Computed values

compound	symmetry	case	functional	remark	highest optical phonon frequency at Γ [1/cm]	experiment
CaC2-type BaO2	-	+0.75% uniaxial strain along [001]	r²SCAN+D3(BJ)-ATM	without LO-TO splitting	905	unstrained BaO2 (I4/mmm): highest zone-centre phonon 843 cm⁻¹ (powder, Raman)
monoclinic TiCdCu2STe3	Cm, #8	-	r2SCAN	without LO-TO splitting	385	-
tetragonal Ti2ZnGe (titanium zinc germanide)	P4/mmm, #123	-	PET-MAD-S 1.6 (machine-learned potential)	without LO-TO splitting	321	-
monoclinic Au2N2C2SO	Pm, #6	-	PET-OMat-S+D3(BJ) (machine-learned potential)	without LO-TO splitting	2235	-
rhombohedral Ta2Co3Cu intermetallic	R-3m, #166	-	HSE06	without LO-TO splitting	419	-
rhombohedral AlGa4N2As3	R3m, #160	-	PBEsol	without LO-TO splitting	603	-
tetragonal NbRh intermetallic	P4/mmm, #123	+3.6% shear strain between [100] and [001]	PBEsol	without LO-TO splitting	225	-
CoAuBi3	P21/m	+2% biaxial strain in the (001) plane	r2SCAN	without LO-TO splitting	219	-
tetragonal Ta5Rh intermetallic	P4/mmm, #123	-1% biaxial strain in the (001) plane	r2SCAN	without LO-TO splitting	192	-
monoclinic Mg2Ca2Sr2AsP3	Cm, #8	+1.5% shear strain between [001] and [010]	MACE-MPA-0 (machine-learned potential)	without LO-TO splitting	311	-
orthorhombic V6Pd2CuAu intermetallic	Amm2, #38	-	SevenNet-0 (machine-learned potential)	without LO-TO splitting	333	-
tetragonal ZrVGa intermetallic	P4/nmm, #129	on the lattice of ZrVSi	r2SCAN	without LO-TO splitting	294	-